DFT results

1. PbCdCl4 in P4/mmm: PET-MAD-S 1.6 (machine-learned potential) (remark: without LO-TO splitting) maximum zone-center phonon frequency (no LO-TO splitting) 235 cm^-1
2. monoclinic Al<sub>4</sub>P<sub>2</sub>AsSb in Cm, #8: MACE-MPA-0 (machine-learned potential) (remark: without LO-TO splitting) maximum zone-center phonon frequency (no LO-TO splitting) 402 cm^-1
3. cubic MnAuSi in F-43m, #216: DFT (PBE) (remark: without LO-TO splitting) maximum zone-center phonon frequency (no LO-TO splitting) 224 cm^-1
4. trigonal ordered Mg<sub>0.75</sub>Hg<sub>0.25</sub>S in P3m1, #156: PET-OMat-S (machine-learned potential) (remark: without LO-TO splitting) maximum zone-center phonon frequency (no LO-TO splitting) 370 cm^-1
5. AgGaOSe in R3m: MACE-MPA-0 (machine-learned potential) (remark: without LO-TO splitting) maximum zone-center phonon frequency (no LO-TO splitting) 325 cm^-1
6. hexagonal ordered Sn<sub>0.5</sub>Ge<sub>0.5</sub> in P6<sub>3</sub>mc, #186, ε_[11-20] = +0.8%, uniaxial: r2SCAN meta-GGA (remark: without LO-TO splitting) maximum zone-center phonon frequency (no LO-TO splitting) 235 cm^-1
7. monoclinic Pd<sub>3</sub>CoGeSi<sub>3</sub> in Pm, #6: PET-OMat-S (machine-learned potential) (remark: without LO-TO splitting) maximum zone-center phonon frequency (no LO-TO splitting) 368 cm^-1
8. wurtzite SiGe in P63mc, -1.5% uniaxial strain along [11-20]: vdW-DF-C09 (remark: without LO-TO splitting) maximum zone-center phonon frequency (no LO-TO splitting) 411 cm^-1 [measured: Si0.5Ge0.5 (diamond-type random alloy, Fd-3m): highest zone-centre phonon = 490 cm⁻¹ (film, 300 K, Raman scattering)]
9. trigonal Nb<sub>2</sub>C (niobium subcarbide) in P-3m1, #164, biaxial ε<sub>∥</sub> = +1.6%, (0001) plane: DFT (PBE) (remark: without LO-TO splitting) maximum zone-center phonon frequency (no LO-TO splitting) 584 cm^-1
10. wurtzite GaP in P63mc, +0.5% uniaxial strain along [1-100]: DFT (PBEsol) (remark: without LO-TO splitting) maximum zone-center phonon frequency (no LO-TO splitting) 366 cm^-1 [measured: unstrained GaP (F-43m): highest zone-centre phonon = 366 cm⁻¹ (300 K, infrared reflectivity)]
11. trigonal GeSSe in P3m1, #156, biaxial ε<sub>∥</sub> = -1.6%, (0001) plane: SevenNet-l3i5+D3(BJ) (machine-learned potential) (remark: without LO-TO splitting) maximum zone-center phonon frequency (no LO-TO splitting) 332 cm^-1
12. tetragonal CuO (copper(II) oxide) in P4<sub>2</sub>/mmc, #131: CHGNet 0.3.0 (machine-learned potential) (remark: without LO-TO splitting) maximum zone-center phonon frequency (no LO-TO splitting) 409 cm^-1 [measured: CuO (monoclinic (tenorite), C2/c): highest zone-centre phonon = 625 cm⁻¹ (powder, 300 K, Raman spectroscopy)]
13. Co2Fe2Ni in I4mm: PET-OMat-S (machine-learned potential) (remark: without LO-TO splitting) maximum zone-center phonon frequency (no LO-TO splitting) 292 cm^-1
14. trigonal tellurium in P3<sub>1</sub>21, #152, biaxial ε<sub>∥</sub> = +2.4%, (0001) plane: PBE+D3(BJ) (remark: without LO-TO splitting) maximum zone-center phonon frequency (no LO-TO splitting) 129 cm^-1 [measured: unstrained Te (P3121): highest zone-centre phonon = 141.2 cm⁻¹ (powder, Raman)]
15. tetragonal Ag<sub>2</sub>CeP<sub>2</sub> in P4/nmm, #129: MACE-MPA-0 (machine-learned potential) (remark: without LO-TO splitting) maximum zone-center phonon frequency (no LO-TO splitting) 336 cm^-1
16. tetragonal ordered Ge<sub>0.5</sub>Sn<sub>2.5</sub>N<sub>4</sub> in I-4, #82: PET-OMat-S (machine-learned potential) (remark: without LO-TO splitting) maximum zone-center phonon frequency (no LO-TO splitting) 721 cm^-1
17. cubic Co<sub>2</sub>Si (dicobalt silicide) in Fm-3m, #225: DFT-LDA (remark: without LO-TO splitting) maximum zone-center phonon frequency (no LO-TO splitting) 444 cm^-1
18. trigonal Si<sub>3</sub>Ge<sub>2</sub>Sn in P3m1, #156, biaxial ε<sub>∥</sub> = -0.5%, (0001) plane: PET-MAD-S 1.6 (machine-learned potential) (remark: without LO-TO splitting) maximum zone-center phonon frequency (no LO-TO splitting) 473 cm^-1
19. SrBrI, sheet: MACE-MPA-0 (machine-learned potential) (remark: without LO-TO splitting) maximum zone-center phonon frequency (no LO-TO splitting) 143 cm^-1
20. SiO2 in P6222, +1% uniaxial strain along [0001]: DFT (PBE) (remark: without LO-TO splitting) maximum zone-center phonon frequency (no LO-TO splitting) 1161 cm^-1 [measured: unstrained SiO2 (rutile (stishovite), P42/mnm): highest zone-centre phonon = 967 cm⁻¹ (Raman scattering)]
21. B2 WMo in Pm-3m, +1.5% biaxial strain in the (001) plane, other dimensions held: DFT (PBE) (remark: without LO-TO splitting) maximum zone-center phonon frequency (no LO-TO splitting) 171 cm^-1
22. monoclinic ordered Zr<sub>0.25</sub>Ti<sub>0.75</sub>O<sub>2</sub> in P2/m, #10, -3% (010) biaxial strain, out-of-plane dimension fixed: DFT (PBEsol) (remark: without LO-TO splitting) maximum zone-center phonon frequency (no LO-TO splitting) 867 cm^-1
23. beta-tin elemental silicon in I4<sub>1</sub>/amd, #141: r2SCAN meta-GGA (remark: without LO-TO splitting) maximum zone-center phonon frequency (no LO-TO splitting) 324 cm^-1 [measured: Si (diamond cubic, Fd-3m): highest zone-centre phonon = 520 cm⁻¹ (single crystal, micro-Raman)]
24. rhombohedral Bi<sub>2</sub>Ni<sub>2</sub>TiSr in R3m, #160: PET-OMat-S (machine-learned potential) (remark: without LO-TO splitting) maximum zone-center phonon frequency (no LO-TO splitting) 251 cm^-1
25. CuAlSSe in R3m: PET-MAD-S 1.6 (machine-learned potential) (remark: without LO-TO splitting) maximum zone-center phonon frequency (no LO-TO splitting) 520 cm^-1
26. tetragonal ZrAl<sub>2</sub>PbO<sub>6</sub> in I-42m, #121: SevenNet-l3i5 (machine-learned potential) (remark: without LO-TO splitting) maximum zone-center phonon frequency (no LO-TO splitting) 705 cm^-1
27. orthorhombic NbScY<sub>2</sub> in Pmm2, #25: PET-MAD-S 1.6 (machine-learned potential) (remark: without LO-TO splitting) maximum zone-center phonon frequency (no LO-TO splitting) 205 cm^-1
28. LaBaAgTeO6 in F-43m, #216: r2SCAN+D4 (remark: without LO-TO splitting) maximum zone-center phonon frequency (no LO-TO splitting) 707 cm^-1
29. rhombohedral Pd<sub>2</sub>Ni<sub>2</sub>Co in R3m, #160: PET-OMat-S (machine-learned potential) (remark: without LO-TO splitting) maximum zone-center phonon frequency (no LO-TO splitting) 273 cm^-1
30. wurtzite InN in P63mc: vdW-DF-cx (remark: without LO-TO splitting) maximum zone-center phonon frequency (no LO-TO splitting) 539 cm^-1 [measured: InN (F-43m): highest zone-centre phonon = 457 cm⁻¹ (film, Raman scattering)]
31. rhombohedral Ga<sub>5</sub>CdP<sub>4</sub> in R3m, #160: SevenNet-0 (machine-learned potential) (remark: without LO-TO splitting) maximum zone-center phonon frequency (no LO-TO splitting) 328 cm^-1
32. hexagonal NiIr<sub>11</sub> in P-6m2, #187, pressure: 4 GPa: PET-OMAD-S (machine-learned potential) (remark: without LO-TO splitting) maximum zone-center phonon frequency (no LO-TO splitting) 268 cm^-1